First-principles data

According to r2SCAN+rVV10, TaNi<sub>5</sub> [Cmmm] (-0.75% biaxial strain in the (001) plane) has a density of states within about 0.2 eV of the Fermi energy of 0.780 states/eV per atom, a strain energy of 1.295 meV atom⁻¹ and an average in-plane stress (σ<sub>xx</sub> + σ<sub>yy</sub>)/2 (tensile > 0) of -2.395 GPa.
At the HSE06 level, In<sub>3</sub>AlP<sub>4</sub> [Amm2] shows a calculated E<sub>g</sub>^dir of 1.902 eV. In the lab, In3AlP4 (alloy, P63mc) shows a band gap of 2.05 eV (nanostructure, 300 K, cathodoluminescence).
At the PBEsol level, TaNb<sub>2</sub>W<sub>3</sub>C<sub>3</sub> [P3m1] shows a bulk modulus K of 287 GPa.
According to r2SCAN+SOC, Hf<sub>5</sub>Ga<sub>2</sub>C<sub>3</sub> [R-3m] has a density of states within about 0.2 eV of the Fermi energy of 0.219 states/eV per atom.
At the PBEsol level, Cs<sub>2</sub>SeF<sub>2</sub>Br<sub>3</sub>Cl [Fmm2] shows a max. Γ phonon freq. (computed cell) of 446.9 cm-1.
At the r2SCAN level, Y<sub>2</sub>ZnNiB<sub>2</sub>N<sub>2</sub> [P-4m2] shows a 300 K lattice-scattering resistivity in the basal plane of 17.42 μΩ cm, a phonon-limited electrical resistivity ρ<sub>c</sub> at 300 K of 38.03 μΩ cm, an electron-phonon interaction constant lambda of 0.474 and a 300 K electron mean free path of 6.191 nm.
According to HSE06, SrCaTe<sub>2</sub> [P4/mmm] has a calculated band-gap energy of 2.4 eV.
At the HSE06 level, NaFeO<sub>6</sub>Br [P312] (on the lattice of NaFeO6I) (remark: without LO-TO splitting) shows a top zone-centre optical mode of 706 cm-1.
At the SevenNet-0 (machine-learned potential) level, Sn2Ge2STe3 [R3m] shows a bulk modulus K of 28 GPa.
At the r2SCAN+rVV10 level, Sr<sub>2</sub>Cr<sub>3</sub>As<sub>2</sub>O<sub>2</sub> [I-4m2] (at 8 GPa) shows a mean atomic volume of 15 Å³/atom.
According to r2SCAN, BaAgZn2Ga [Imm2] (at 4 GPa) has a maximum first-shell bond length around silver of 2.615 Å and a volumetric change of -6.375 %.
According to PBEsol, AgSn<sub>2</sub> [Fm-3m] (+0.8% biaxial strain in the (111) plane) (remark: doubtful) has a density of states within about 0.2 eV of the Fermi energy of 0.517 states/eV per atom and a ⟨v<sub>F</sub>⟩ of 10.27 10⁵ m/s.
At the MACE-MPA-0 (machine-learned potential) level, Sr<sub>2</sub>AuAl<sub>7</sub> [P-4m2] (remark: without LO-TO splitting) shows a top zone-centre optical mode of 321 cm-1.
According to PBEsol, Zr<sub>3</sub>RuCd<sub>2</sub> [P4/mmm] (on the lattice of Ti3RuCd2) has a density of states within about 0.2 eV of the Fermi energy of 0.823 states/eV per atom.
According to HISS, Ag<sub>2</sub>HSeI [P2<sub>1</sub>/m] (on the lattice of K2HSeI) (remark: doubtful: a control may not isolate what it is meant to, or may not be quite as described) has a calculated band-gap energy of 2.7 eV.
According to LDA, Y<sub>2</sub>Fe<sub>2</sub>CSi<sub>2</sub> [C2/m] (at 1.5 GPa) has a density of states within about 0.2 eV of the Fermi energy of 0.463 states/eV per atom.